Simulation summary

* Cu₂SnS₃ in Imm2: r2SCAN length of lattice vector a 3.877 Å, unit-cell parameter b 11.49 Å, lattice parameter c 5.382 Å, density ρ 4.737 g/cc, average nearest-neighbor distance ⟨dNN⟩ 2.318 Å, shortest Cu–X distance (X in the first shell) 2.291 Å [experiment: Cu2SnS3 (cubic, F-43m): density = 4.69 g/cm³ (X-ray density)]
* ordered Mg₀.₂₅Zn₀.₇₅Se₀.₂₅Te₀.₇₅ in R3m: r2SCAN length of lattice vector a 4.303 Å, lattice parameter c 42.06 Å, density ρ 5.038 g/cc, average nearest-neighbor distance ⟨dNN⟩ 2.592 Å
* ordered Mg₀.₂₅Cd₀.₇₅F₂ in Immm: r2SCAN length of lattice vector a 6.790 Å, unit-cell parameter b 7.044 Å, lattice parameter c 7.071 Å, density ρ 5.042 g/cc, average nearest-neighbor distance ⟨dNN⟩ 2.085 Å
* ordered Ga₀.₆Al₀.₄As₀.₈Sb₀.₂ in R3m: r2SCAN length of lattice vector a 4.082 Å, lattice parameter c 50.05 Å, density ρ 4.723 g/cc, average nearest-neighbor distance ⟨dNN⟩ 2.474 Å
* Ca3Se2Te in P-3m1, at 2 GPa: r2SCAN length of lattice vector a 4.248 Å, lattice parameter c 10.44 Å, density ρ 4.131 g/cc, average nearest-neighbor distance ⟨dNN⟩ 2.984 Å, shortest Ca–X distance (X in the first shell) 2.960 Å, distance from Ca to its farthest first-shell neighbor 3.100 Å
* WO2Cl2 in Pmc21, -2% biaxial strain in the (100) plane: r2SCAN+rVV10 length of lattice vector a 8.021 Å, unit-cell parameter b 3.788 Å, lattice parameter c 7.472 Å, density ρ 4.195 g/cc, average nearest-neighbor distance ⟨dNN⟩ 1.978 Å, shortest W–X distance (X in the first shell) 1.754 Å [experiment: unstrained WO2Cl2 (orthorhombic): density = 4.67 g/cm³ (298 K)]
* ScHfCo₄ in F4̄3m: r2SCAN length of lattice vector a 6.783 Å, density ρ 9.771 g/cc, average nearest-neighbor distance ⟨dNN⟩ 2.533 Å
* BaAg₂SnS₂Se₂ in C2, (001) plane strained biaxially by +2%: HSE06 length of lattice vector a 11.11 Å, unit-cell parameter b 7.588 Å, lattice parameter c 6.977 Å, density ρ 5.157 g/cc, average nearest-neighbor distance ⟨dNN⟩ 2.576 Å, shortest Ag–X distance (X in the first shell) 2.462 Å
* AgCNS in C2/c, at 8 GPa: PBEsol length of lattice vector a 7.750 Å, unit-cell parameter b 7.513 Å, lattice parameter c 7.767 Å, density ρ 4.877 g/cc, average nearest-neighbor distance ⟨dNN⟩ 1.514 Å, shortest C–X distance (X in the first shell) 1.169 Å [experiment: AgCNS (C2/c): a = 8.792, b = 7.998, c = 8.207 Å (293 K, X-ray diffraction, on the paper's own axes); AgCNS (C2/c) at ambient pressure: density = 3.746 g/cm³]
* trigonal BaSi₂ in P3̄m1, (0001) plane strained biaxially by +1.5%: r2SCAN length of lattice vector a 4.117 Å, lattice parameter c 5.321 Å, density ρ 4.113 g/cc, average nearest-neighbor distance ⟨dNN⟩ 2.755 Å, shortest Ba–X distance (X in the first shell) 3.325 Å, distance from Ba to its farthest first-shell neighbor 3.325 Å [experiment: BaSi2 (high-pressure form, EuGe2 type, P-3m1): density = 4.26 g/cm³; unstrained BaSi2 (P-3m1): a = 4.047, c = 5.33 Å (experimental value quoted from Evers)]
* V3PdAu in Fmm2: r2SCAN length of lattice vector a 4.282 Å, unit-cell parameter b 4.281 Å, lattice parameter c 15.66 Å, density ρ 10.56 g/cc, average nearest-neighbor distance ⟨dNN⟩ 2.590 Å, average distance between Au and its 14 nearest neighbours 2.915 Å
* NbIrCo in P6₃/mmc, under 12 GPa: r2SCAN length of lattice vector a 4.179 Å, lattice parameter c 5.270 Å, density ρ 14.33 g/cc, average nearest-neighbor distance ⟨dNN⟩ 2.487 Å, shortest Co–X distance (X in the first shell) 2.413 Å, distance from Co to its farthest first-shell neighbor 2.749 Å
* Rh2O3(II)-type In₂O₃: r2SCAN length of lattice vector a 7.974 Å, unit-cell parameter b 5.516 Å, lattice parameter c 5.611 Å, density ρ 7.471 g/cc, average nearest-neighbor distance ⟨dNN⟩ 2.142 Å, shortest O–X distance (X in the first shell) 2.135 Å [experiment: a = 7.929, b = 5.482, c = 5.59 Å (powder, on the paper's own axes); In2O3 (phase not stated): density = 7.179 g/cm³ (cubic)]
* ZrIr₂Zn in P4/mmm, (110) plane strained biaxially by -1.5%: r2SCAN length of lattice vector a 4.166 Å, lattice parameter c 3.511 Å, density ρ 14.74 g/cc, average nearest-neighbor distance ⟨dNN⟩ 2.724 Å, shortest Zr–X distance (X in the first shell) 2.724 Å, distance from Zr to its farthest first-shell neighbor 2.986 Å
* Ti2FeAl3 in R-3m: PBEsol length of lattice vector a 5.052 Å, lattice parameter c 11.90 Å, density ρ 4.404 g/cc, average nearest-neighbor distance ⟨dNN⟩ 2.591 Å, average distance between Ti and its 16 nearest neighbours 2.957 Å
* LaZr₂Ir₂ in I4/mmm, under 3 GPa: r2SCAN length of lattice vector a 4.534 Å, lattice parameter c 10.87 Å, density ρ 10.49 g/cc, average nearest-neighbor distance ⟨dNN⟩ 2.798 Å, shortest Zr–X distance (X in the first shell) 2.676 Å, distance from Zr to its farthest first-shell neighbor 2.676 Å
* Ca₂PtGaO₆ in R3̄, under 16 GPa: r2SCAN length of lattice vector a 5.382 Å, lattice parameter c 12.49 Å, density ρ 7.009 g/cc, average nearest-neighbor distance ⟨dNN⟩ 1.977 Å, shortest Ga–X distance (X in the first shell) 1.909 Å, distance from Ga to its farthest first-shell neighbor 1.909 Å
* Na2CsNbO4 in I-42m, -2% biaxial strain in the (001) plane: r2SCAN length of lattice vector a 5.887 Å, lattice parameter c 8.116 Å, density ρ 3.964 g/cc, average nearest-neighbor distance ⟨dNN⟩ 2.109 Å, shortest O–X distance (X in the first shell) 1.854 Å, distance from O to its farthest first-shell neighbor 1.854 Å
* Sc₂PtPd in Fm3̄m: r2SCAN length of lattice vector a 6.573 Å, density ρ 9.155 g/cc, average nearest-neighbor distance ⟨dNN⟩ 2.846 Å
* CaZnSn in P6₃mc, under 1.5 GPa: r2SCAN length of lattice vector a 4.612 Å, lattice parameter c 7.474 Å, density ρ 5.407 g/cc, average nearest-neighbor distance ⟨dNN⟩ 2.837 Å, shortest Sn–X distance (X in the first shell) 2.750 Å, distance from Sn to its farthest first-shell neighbor 3.387 Å [experiment: CaZnSn (P63mc) at ambient pressure: a = 4.655, c = 7.628 Å (diffraction)]
* Zr₃S₃Se₂Te in Cm, (001) plane strained biaxially by -0.75%: r2SCAN+D3(BJ) length of lattice vector a 19.35 Å, unit-cell parameter b 3.733 Å, lattice parameter c 6.273 Å, density ρ 4.809 g/cc, average nearest-neighbor distance ⟨dNN⟩ 2.610 Å, shortest Se–X distance (X in the first shell) 2.657 Å
* Mn in Pm-3n: r2SCAN length of lattice vector a 4.378 Å, density ρ 8.695 g/cc, average nearest-neighbor distance ⟨dNN⟩ 2.254 Å, average distance between Mn and its 12 nearest neighbours 2.503 Å [experiment: Mn (I-43m): density = 7.43 g/cm³]
* ordered Ba₀.₂₅Sr₀.₅Ca₀.₂₅Se in P2/m: r2SCAN length of lattice vector a 7.710 Å, unit-cell parameter b 4.452 Å, lattice parameter c 7.719 Å, density ρ 4.443 g/cc, average nearest-neighbor distance ⟨dNN⟩ 3.120 Å, β (conventional cell) 109.4 °
* Ir₄In₄AlB in C2/m: r2SCAN length of lattice vector a 6.669 Å, unit-cell parameter b 8.274 Å, lattice parameter c 6.675 Å, density ρ 12.51 g/cc, average nearest-neighbor distance ⟨dNN⟩ 2.394 Å, β (conventional cell) 114.1 °